Computed values

* wurtzite GaN, (10-10)-oriented surface, 8.4 Å thin film: PBE0@PBE theoretical lowest direct band-gap energy E_dir 3.343 eV [measured: bulk GaN (2H, P63mc): band gap = 3.4 eV]
* ilmenite CdTiO3, (10-11)-oriented surface, 17.3 Å thin film: revPBE theoretical lowest direct band-gap energy E_dir 2.991 eV [measured: CdTiO3 (R-3): band gap = 4.03 eV (film, 174.85 nm, UV-Vis transmission)]
* pyrite-type FeSe2, (001)-oriented surface, 8.6 Å thin film: r2SCAN (remark: doubtful) theoretical lowest direct band-gap energy E_dir 0.685 eV
* HfO2, (001) thin film, ≈13 Å thick, O → Se substitution at the outermost O sites: HSE06@PBE theoretical lowest direct band-gap energy E_dir 3.363 eV
* ordered Bi2S0.5Se2.5 (space group C2/m, no. 12), freestanding sheet, thickness of 2 layers: HSE06@PBE theoretical lowest direct band-gap energy E_dir 0.886 eV
* γ-GaSe (space group R3m, no. 160), freestanding sheet, thickness 1 layer: rev-vdW-DF2 theoretical lowest direct band-gap energy E_dir 2.069 eV [measured: GaSe (R3m): band gap = 3.5 eV (film, doped, 1 layer, 77 K, Scanning tunnelling spectroscopy)]
* rhombohedral LiNbO3 (space group R3c, no. 161), (11-20)-oriented surface, 5.1 Å thin film: PBEsol theoretical lowest direct band-gap energy E_dir 3.512 eV [measured: bulk LiNbO3 (R3c): smallest direct gap = 4.0 eV (single crystal, 298 K, direct transition)]
* MgSn3O4 (space group I4mm, no. 107): r2SCAN+D3(BJ) theoretical lowest direct band-gap energy E_dir 2.232 eV